Computed values

NaCl-type NdN / revTPSS (remark: 4f levels left out) / calculated band-gap energy: 0.00 eV
Na3Sn2ClF6 (R-3c) / PBEsol / calculated band-gap energy: 3.13 eV [measured: band gap = 3.88 eV (UV-vis-NIR diffuse reflectance)]
rutile-type RuO2 / HSE06 / calculated band-gap energy: 0.60 eV [measured: band gap = 0 eV (rutile, metallic, no gap)]
Cl5 K1 Pb2 (P2_1/c), geometry from r2SCAN plus rVV10 nonlocal correlation / G0W0 from PBE (remark: it relaxed far from the starting structure) / calculated band-gap energy: 5.34 eV [measured: band gap = 4.79 eV (monoclinic)]
tetragonal TlSe / r²SCAN0 / calculated band-gap energy: 1.63 eV [measured: band gap = 0.75 eV (tetragonal)]
Cd2SnO4 (Pbam), on the r2SCAN structure / DD-RSH-CAM with spin-orbit coupling / calculated band-gap energy: 2.96 eV
Cd1 Cs1 Se3 Tb1 (Cmcm), geometry from r2SCAN plus rVV10 nonlocal correlation / HSE06 (remark: 4f levels left out) / calculated band-gap energy: 3.10 eV [measured: band gap = 2.6 eV (single crystal, (001) face)]
Fe1 Nb1 Sb1 (F-43m) / LAK / calculated band-gap energy: 0.90 eV [measured: band gap = 0.51 eV (at an unstated temperature, from high-temperature transport measurements)]
Cd4 I3 P2 (Pbca) / PBE+D3 / calculated band-gap energy: 1.56 eV
O5 Sb2 (C2/c) / HSE06 / calculated band-gap energy: 2.41 eV [measured: O5 Sb2 (phase not stated): band gap = 3.0 eV (anodic passive film on the metal)]
wurtzite-stannite Li2CdGeS4, using the r²SCAN-relaxed structure / r²SCAN0 / calculated band-gap energy: 4.41 eV [measured: band gap = 3.05 eV (powder, diffuse reflectance)]
Na6Si3OS8 (P21/c), on the r2SCAN structure / HISS / calculated band-gap energy: 5.16 eV [measured: Na6Si3OS8 (monoclinic): band gap = 3.57 eV]
O1 S1 Th1 (P4/nmm), using the r²SCAN-relaxed structure / r²SCAN's gap plus its shift to 300 K, by r²SCAN's harmonic phonons, and in part a learned potential's expansion of a structure that it relaxed and DFT didn't / calculated band-gap energy: 1.39 eV [measured: band gap = 2.22 eV (single crystal, single-crystal optical absorption)]
In1 Sb1, geometry from r2SCAN plus rVV10 nonlocal correlation / HSE06 / calculated band-gap energy: 0.35 eV [measured: band gap = 0.17 eV (ZnS type, 298 K)]
γ-Ge3N4 (Fd-3m) / revPBE / calculated band-gap energy: 1.72 eV
Na3As-type Na3Sb, geometry from r2SCAN plus rVV10 nonlocal correlation / HISS / calculated band-gap energy: 1.34 eV [measured: band gap = 1.1 eV (hexagonal, Na3As type, n-type)]
O11 Pb2 Se2 V2 (P-1) / PBE0 / calculated band-gap energy: 4.57 eV [measured: O11 Pb2 Se2 V2 (triclinic): band gap = 2.39 eV]
orpiment (As2S3) (P2_1/c) / r2SCAN / calculated band-gap energy: 2.30 eV [measured: band gap = 2.7 eV (monoclinic alpha (orpiment), optical absorption)]
beta-NaFeO2-type ZnGeN2, using the r²SCAN-relaxed structure / r²SCAN0 / calculated band-gap energy: 4.23 eV [measured: band gap = 3.4 eV (vapor-liquid-solid grown, photoluminescence)]
monoclinic CuF2 / LDA / calculated band-gap energy: 0.17 eV
alpha-Sb5O7I / HSEsol / calculated band-gap energy: 3.55 eV [measured: optical gap = 3.3 eV (2MC, single crystal, 298 K, optical absorption edge)]
hexagonal InGaO3, using the r²SCAN-relaxed structure / an optimally tuned hybrid with spin-orbit coupling / calculated band-gap energy: 3.99 eV [measured: InGaO3 (β-Ga2O3 type, C2/m): band gap = 3.3 eV (approximate)]
orthorhombic SrZrO3 (Pnma), using the r²SCAN-relaxed structure / r²SCAN's gap plus its shift to 300 K, by r²SCAN's harmonic phonons, and in part a learned potential's expansion of a structure that it relaxed and DFT didn't / calculated band-gap energy: 3.65 eV
vacancy-ordered double perovskite Cs2SnI6, geometry from r2SCAN plus rVV10 nonlocal correlation / QSGW / calculated band-gap energy: 2.06 eV